Calculated properties

MnVC₂ [P6̄m2, hexagonal], under uniaxial strain of -3% in the [0001] direction, other dimensions fixed by LDA -> mean density of states in a window of roughly ±0.2 eV centred on EF 0.412 states/eV per atom, mean Fermi speed 2.455 10⁵ m/s, E_strained − E_unstrained 21.35 meV atom⁻¹, tension-positive uniaxial stress -27.26 GPa
ZrRu₂Nb₂N₅ [Imm2, orthorhombic], pressurized to 5 GPa by PBE -> mean density of states in a window of roughly ±0.2 eV centred on EF 0.504 states/eV per atom
NbReS₂Se₂ [P6̄m2, hexagonal] by r2SCAN+rVV10 -> mean density of states in a window of roughly ±0.2 eV centred on EF 0.693 states/eV per atom
InSe [P63/mmc] by PBEsol -> mean density of states in a window of roughly ±0.2 eV centred on EF 0.353 states/eV per atom
Co₃GeSi₂ [Cmmm, orthorhombic] by PBEsol -> mean density of states in a window of roughly ±0.2 eV centred on EF 0.837 states/eV per atom, spin polarization near the Fermi level -48.67 %, maximum local spin moment 0.530 μ_B
FeB (iron monoboride) [Pnma, orthorhombic], ferromagnetic order by PW91 -> mean density of states in a window of roughly ±0.2 eV centred on EF 0.774 states/eV per atom, spin polarization near the Fermi level -76.61 %, maximum local spin moment 1.179 μ_B [lab value: FeB (Pnma): ordered moment 1.1 μB (for Fe, 4 K, magnetisation)]
Mo₃Ir [Pm3̄n, cubic] by LDA -> mean density of states in a window of roughly ±0.2 eV centred on EF 1.215 states/eV per atom
NaAu₄Bi₂ [R3̄m, rhombohedral] by SCAN -> mean density of states in a window of roughly ±0.2 eV centred on EF 0.268 states/eV per atom
Sn₃SiGe₂ [Imm2, orthorhombic], biaxially strained by +2% in the (001) plane by PBEsol (remark: doubtful) -> mean density of states in a window of roughly ±0.2 eV centred on EF 0.104 states/eV per atom
Ca₂AlSb [Amm2, orthorhombic] by PBE+D3(BJ) -> mean density of states in a window of roughly ±0.2 eV centred on EF 0.694 states/eV per atom, mean Fermi speed 3.259 10⁵ m/s
L10 PtFe [P4/mmm, tetragonal] by LDA (VWN) -> mean density of states in a window of roughly ±0.2 eV centred on EF 0.679 states/eV per atom, mean Fermi speed 4.903 10⁵ m/s, spin polarization near the Fermi level -31.00 %, maximum local spin moment 2.788 μ_B [lab value: ordered moment 2.8 μB (for Fe, by neutron diffraction, on a bulk sample)]
CsCl-type ruthenium monoaluminide by WC -> mean density of states in a window of roughly ±0.2 eV centred on EF 0.784 states/eV per atom, mean Fermi speed 5.619 10⁵ m/s
VGa3 [Pm-3n] by PBE (remark: not the ground state) -> mean density of states in a window of roughly ±0.2 eV centred on EF 1.268 states/eV per atom, spin polarization near the Fermi level 34.08 %, maximum local spin moment 1.256 μ_B
GdCo3B2 [P6/mmm], +3% uniaxial strain along [0001], other dimensions held by r²SCAN -> mean density of states in a window of roughly ±0.2 eV centred on EF 0.495 states/eV per atom, spin polarization near the Fermi level -23.16 %, maximum local spin moment 6.793 μ_B
LiAuPbAl [F4̄3m, cubic] by SCAN -> mean density of states in a window of roughly ±0.2 eV centred on EF 0.402 states/eV per atom, mean Fermi speed 9.602 10⁵ m/s
ordered IrGe₀.₅Si₀.₅ [Pmn2₁, orthorhombic] by PBEsol -> mean density of states in a window of roughly ±0.2 eV centred on EF 0.512 states/eV per atom
VS2 [P-3m1], on the lattice of SnS2 by PBEsol -> mean density of states in a window of roughly ±0.2 eV centred on EF 1.144 states/eV per atom, mean Fermi speed 1.392 10⁵ m/s, spin polarization near the Fermi level 89.09 %, maximum local spin moment 1.203 μ_B
Ti₄C₃N [Pm3̄m, cubic] by r²SCAN -> mean density of states in a window of roughly ±0.2 eV centred on EF 0.207 states/eV per atom
WN (tungsten mononitride) [P6₃mc, hexagonal], sheared by +4.5% between the [0001] and [11̄00] axes by PBEsol -> mean density of states in a window of roughly ±0.2 eV centred on EF 0.673 states/eV per atom, mean Fermi speed 3.786 10⁵ m/s, E_strained − E_unstrained 4.653 meV atom⁻¹, shearing stress (τ) 2.782 GPa
Ta₂Nb₂WC₅ [R3̄m, rhombohedral], biaxially strained by +2% in the (0001) plane by r²SCAN (remark: doubtful: the k-mesh, or the interpolation on it, may be too coarse) -> mean density of states in a window of roughly ±0.2 eV centred on EF 0.374 states/eV per atom
ordered Ta₀.₅Nb₁.₅Mo [P3̄m1, trigonal], sheared by +2.25% between the [0001] and [11̄00] axes by PBE -> mean density of states in a window of roughly ±0.2 eV centred on EF 0.824 states/eV per atom
TiNb [Cmmm] by PBEsol -> mean density of states in a window of roughly ±0.2 eV centred on EF 1.629 states/eV per atom, mean Fermi speed 3.825 10⁵ m/s, structural energy difference relative to the P3m1 form -129.1 meV atom⁻¹
CuSe (copper monoselenide) [F4̄3m, cubic] by r²SCAN -> mean density of states in a window of roughly ±0.2 eV centred on EF 0.793 states/eV per atom, mean Fermi speed 5.360 10⁵ m/s, VRH shear modulus G 11.96 GPa, E_Hill 34.12 GPa, C11 85.73 GPa, C12 73.80 GPa
HfWSe₂Te₂ [P2/m, monoclinic] by PBE -> mean density of states in a window of roughly ±0.2 eV centred on EF 0.592 states/eV per atom
Au₂AgBi [P6̄m2, hexagonal] by PBEsol -> mean density of states in a window of roughly ±0.2 eV centred on EF 0.411 states/eV per atom
Co₂As (dicobalt arsenide) [P4/nmm, tetragonal] by LDA -> mean density of states in a window of roughly ±0.2 eV centred on EF 1.355 states/eV per atom, spin polarization near the Fermi level -59.28 %, maximum local spin moment 0.613 μ_B
Li3Ag3Sn2 [Pmm2], -4.5% biaxial strain in the (001) plane by r²SCAN -> mean density of states in a window of roughly ±0.2 eV centred on EF 0.285 states/eV per atom
MnFePtCo5 [Pmmm] by LAK -> mean density of states in a window of roughly ±0.2 eV centred on EF 0.516 states/eV per atom, spin polarization near the Fermi level -46.24 %, maximum local spin moment 3.639 μ_B
TaRu₂Al [P4/mmm, tetragonal], sheared by +5.4% between the [100] and [001] axes by PBE -> mean density of states in a window of roughly ±0.2 eV centred on EF 0.251 states/eV per atom, mean Fermi speed 4.339 10⁵ m/s, E_strained − E_unstrained 14.62 meV atom⁻¹, shearing stress (τ) 5.809 GPa
ordered Ta₀.₅Nb₀.₅C [P3m1, trigonal], in the unit cell of TaNbN₂ by optB88-vdW -> mean density of states in a window of roughly ±0.2 eV centred on EF 0.640 states/eV per atom, mean Fermi speed 4.013 10⁵ m/s
B2 AuMg [Pm-3m] by PBEsol -> mean density of states in a window of roughly ±0.2 eV centred on EF 0.271 states/eV per atom, temperature of fusion (T_fus) 1357 K [lab value: melting point 1150 °C (thermal analysis)]
NiInCu [I4mm], at 3 GPa by PBEsol -> mean density of states in a window of roughly ±0.2 eV centred on EF 0.468 states/eV per atom, mean Fermi speed 7.080 10⁵ m/s